Computed values

| Compound | Space group | System | Theory | Calculated VBM–CBM gap [eV] | lab value |
|---|---|---|---|---|---|
| orthorhombic Sr2GaN | Cmcm | - | DFT (r2SCAN) | 0.00 | - |
| monoclinic ZnAs2 | - | - | hybrid DFT (HSE06) | 0.94 | band gap = 1.05 eV (monoclinic, exciton optical spectroscopy) |
| cubic La3Cu3Bi4 | I-43d | - | HSEsol | 0.51 | - |
| rhombohedral ZnInPSe | R3m | - | GW (G0W0 from HSE06) | 2.07 | - |
| tetragonal ZnIn2SnP4 | I-4 | - | hybrid DFT (HSE06) | 1.46 | - |
| monoclinic Sb3O4F | P21/c | - | hybrid DFT (HSE06) | 3.99 | - |
| tetragonal BaLa2Se4 | I-42d | - | hybrid DFT (HSE06) | 2.57 | - |
| monoclinic C2SF6 | P21/m | - | r2SCAN+rVV10 | 5.27 | - |
| rock-salt BaO | Fm-3m | - | GW (G0W0 from HSE06) | 4.30 | band gap = 4.0 eV (rocksalt) |
| cubic Hf6Rh7Al16 | Fm-3m | - | DFT (r2SCAN) | 0.00 | - |
| monoclinic CsTa(PO4)2 | C2/m | - | hybrid DFT (HSE06) | 5.12 | - |
| Cr3Te2S2 | C2/m | - | DFT (r2SCAN) | 0.00 | - |
| Hg2GeSiAs4 | I-4 | - | HSE06 with spin-orbit coupling | 0.00 | - |
| triclinic ordered In0.5Ga1.5O3 | P-1 | - | hybrid DFT (HSE06) | 3.76 | In0.5Ga1.5O3 (alloy): band gap = 4.55 eV (PLD film) |
| monoclinic Mg2C3 | C2/m | - | DFT (r2SCAN) | 1.86 | - |
| monoclinic Y2Cl3 | C2/m | start: r²SCAN | GW (G0W0 from r2SCAN) | 1.50 | optical gap = 1.14 eV (at room temperature, from optical reflectance, on a pressed powder) |
| orthorhombic Na2AgAs | Cmcm | - | HSE06 with spin-orbit coupling | 1.23 | - |
| orthorhombic Al2SnO5 | Cmcm | - | DD-RSH-CAM with spin-orbit coupling | 6.91 | - |
| icosahedral boron arsenide (B6As) | - | - | DFT (r2SCAN) | 2.88 | band gap = 3.47 eV |
| cubic ScF3 | - | - | hybrid DFT (HSE06) | 8.80 | - |
| monoclinic Mn2NbS6 | C2/m | - | hybrid DFT (HSE06) | 0.00 | - |
| tetragonal Ga4SnSb2Te | I-4 | - | r2SCAN+rVV10 | 0.36 | - |
| tetragonal Cs2Rb5O2Br3 | I4/mmm | - | DFT (r2SCAN) | 1.17 | - |
| CaV2O6 | C2/m | - | DFT (r2SCAN) | 2.97 | - |